DFT results

* magnesium scandium sulfide MgScS₂ (R3̄m, rhombohedral): r²SCAN absorptive part of the interband relative permittivity at 0.5 eV 3.8, absorptive part of the interband relative permittivity at 0.75 eV 1.8, absorptive part of the interband relative permittivity at 1 eV 1.2, absorptive part of the interband relative permittivity at 1.25 eV 1.2, absorptive part of the interband relative permittivity at 1.5 eV 1.2, absorptive part of the interband relative permittivity at 2 eV 0.97
* rubidium strontium zinc fluoride Rb₂SrZn₃F₁₂ (R3̄m, rhombohedral): r²SCAN plasma energy 1.22 eV, square root of the mean-square Fermi velocity 1.94 ×10⁵ m/s, λ × ρ_0 66.3 ×10⁻¹⁶ Ω m², lowest plasma frequency ω_p 0.24 eV, largest principal plasma frequency 1.49 eV, resistivity–mean free path product along the best axis 44.9 ×10⁻¹⁶ Ω m²
* SrSc2O4 (Cmcm): r²SCAN elastic stiffness C11 319 GPa, elastic stiffness C12 75.5 GPa, elastic stiffness C13 73.9 GPa, elastic stiffness C22 259 GPa, elastic stiffness C23 127 GPa, elastic stiffness C33 262 GPa
* TiPdAuAl intermetallic (F4̄3m, cubic): r²SCAN modulus of elasticity in shear 26.1 GPa, E-modulus 74.5 GPa, Poisson coefficient 0.42, ρ 10 g cm⁻³, hydrostatic bulk modulus 165 GPa, elastic anisotropy index Aᵁ 13
* Ti3Rh4Si (Pmma): r²SCAN V_zz(Si) -0.61 ×10²¹ V/m², Si-site field-gradient asymmetry parameter 0.67
* CdRb₂SbH (P2₁/m, monoclinic): r2SCAN+rVV10 ΔE_f -0.41 eV atom⁻¹
* AlBa₂SbSe₅ (Cmc2₁, orthorhombic): r2SCAN+rVV10 energy spacing of the two uppermost valence bands 0.09 eV
* SrScZn₂Ga₂ intermetallic (P3̄m1, trigonal): r²SCAN electron occupation of the 4p subshell per gallium atom 3.3, Ga 4p-band center vs. E_F (occupied states) -2.31 eV
* monazite-type PbSeO₄: HSE06 calculated VBM–CBM gap 5.01 eV [measured: band gap 4.3 eV (powder, diffuse reflectance)]
* NiRhAs (Pnma): r²SCAN absorptive part of the interband relative permittivity at 0.5 eV 35, absorptive part of the interband relative permittivity at 0.75 eV 29, absorptive part of the interband relative permittivity at 1 eV 35, absorptive part of the interband relative permittivity at 1.25 eV 27, absorptive part of the interband relative permittivity at 1.5 eV 27, absorptive part of the interband relative permittivity at 2 eV 20
* barium bismuth copper selenide BaBiCuSe₃ (P2₁/m, monoclinic): r2SCAN+rVV10 shifted to the HSE06 gap 589 nm refractive index along an indicatrix axis inclined at 29° to a 3.14, index of refraction along b at a wavelength of 589 nm 3.35, n(589 nm) at 43° from c 3.46
* scandium ruthenium phosphide Sc₂RuP (Amm2, orthorhombic): r²SCAN absorptive part of the interband relative permittivity at 3 eV 14, absorptive part of the interband relative permittivity at 5 eV 8.1
* cesium rubidium potassium phosphide CsRb₂K₂P₄ (C2/m, monoclinic): r2SCAN+rVV10 m_h* (5° from c) 1.0 m_e, hole effective mass along the b axis 2.2 m_e, hole effective mass m_h* at 5° from the (100) normal 5.5 m_e
* BaTaSbS6 (P312): r2SCAN+rVV10 bulk modulus B_0 45 GPa
* Sc₂ZrAl₆ intermetallic (P6/mmm, hexagonal): r²SCAN product of resistivity and electron mean free path along the least favourable axis 34.0 ×10⁻¹⁶ Ω m²
* Ba₂Au intermetallic (C2/m, monoclinic): r2SCAN+rVV10 ΔE_f -0.52 eV atom⁻¹
* yttrium silver nickel oxide YAg₃Ni₄O₁₂ (Im3̄, cubic): r2SCAN+U minimum nickel–oxygen bond distance d_min 1.94 angstrom, minimum silver–oxygen bond distance d_min 2.01 angstrom, minimum yttrium–oxygen bond distance d_min 2.53 angstrom
* HfCr₂Pt₉ intermetallic (P4/mmm, tetragonal): r²SCAN ΔE_f -0.60 eV atom⁻¹
* Ba3NpN4 (Pmn21): r²SCAN electron occupation of the 5p subshell per barium atom 5.9, band center ε_5p − E_VBM of occupied Ba states -12.98 eV, electron occupation of the 6d subshell per neptunium atom 2.2, band center ε_6d − E_VBM of occupied Np states -2.85 eV, electron occupation of the 5f subshell per neptunium atom 3.9, band center ε_5f − E_VBM of occupied Np states -1.52 eV
* ThCeN₂Te (I4mm, tetragonal): r²SCAN V_zz(N) -0.70 ×10²¹ V/m², N-site field-gradient asymmetry parameter 0.92, N quadrupolar coupling magnitude 0.347 MHz, highest pure quadrupole resonance frequency of nitrogen 0.340 MHz, V_zz(Te) -0.86 ×10²¹ V/m², Te-site field-gradient asymmetry parameter 0.00
* YRh₂Al₃ intermetallic (P6/mmm, hexagonal): r²SCAN reflectance (λ = 450 nm) 38 %, reflectance (λ = 550 nm) 42 %, reflectance (λ = 633 nm) 51 %, reflectance (λ = 650 nm) 54 %
* Ca₂Mg₃Zn₄ intermetallic (C2/m, monoclinic): r²SCAN V_zz(Ca) -0.58 ×10²¹ V/m², Ca-site field-gradient asymmetry parameter 0.52, Ca quadrupolar coupling magnitude 0.574 MHz, highest pure quadrupole resonance frequency of calcium 0.120 MHz
* C₁₆H₁₈ (P2₁/c, monoclinic): r2SCAN+rVV10 volume 8.5 Å³/atom [measured: volume 9.42 Å³/atom (293 K, diffraction)]
* indium uranium iodide In₃UI₇ (P1, triclinic): r2SCAN+U ΔE_hull 92 meV/atom, ρ 4.97 g cm⁻³